{"formula": "cubic NaTaO3", "sg": "Pm-3m, no. 221", "xc": "DFT-PBE", "mean atomic volume [Å³ per atom]": 12.6, "lab value": "volume 12.15 Å³/atom (diffraction)"}
{"formula": "CdB4Sn", "sg": "Pmmm", "xc": "PET-MAD-S 1.6 (machine-learned potential)", "remark": "doubtful: it relaxed to a cell whose proportions differ from the given one's by over 8%", "mean atomic volume [Å³ per atom]": 11.9}
{"formula": "HfNi4Sn", "sg": "F-43m", "case": "-1% biaxial strain in the (001) plane", "xc": "DFT-r2SCAN", "mean atomic volume [Å³ per atom]": 13.2}
{"formula": "Al3B5N8", "sg": "Pmm2, no. 25", "case": "external pressure of 1 GPa", "xc": "rev-vdW-DF2", "mean atomic volume [Å³ per atom]": 10.0}
{"formula": "CdSnO2", "sg": "P4/mmm", "xc": "CHGNet 0.3.0 (machine-learned potential)", "mean atomic volume [Å³ per atom]": 15.3}
{"formula": "Sc3GaC", "sg": "Pm-3m, no. 221", "xc": "DFT-PBEsol", "mean atomic volume [Å³ per atom]": 17.4}
{"formula": "Ni4N", "sg": "P-43m, no. 215", "case": "(001) biaxial strain, ε = +1%", "xc": "DFT-PBEsol", "mean atomic volume [Å³ per atom]": 10.3}
{"formula": "AlTaCl8", "sg": "P2, no. 3", "xc": "DFT (LDA)", "mean atomic volume [Å³ per atom]": 24.9}
{"formula": "ordered AlP0.75Sb0.25", "sg": "Cm, no. 8", "xc": "PET-OMat-S (machine-learned potential)", "mean atomic volume [Å³ per atom]": 22.9}
{"formula": "Li7SbO6", "sg": "R3, no. 146", "xc": "DFT-PBEsol", "mean atomic volume [Å³ per atom]": 9.2, "lab value": "volume 9.05 Å³/atom (diffraction)"}
{"formula": "L12 Pd3Fe", "xc": "DFT-PBEsol", "mean atomic volume [Å³ per atom]": 14.0}
{"formula": "Sn2GeSi3N8", "sg": "Pm", "case": "+2.25% biaxial strain in the (001) plane", "xc": "PET-OMat-S (machine-learned potential)", "mean atomic volume [Å³ per atom]": 13.2}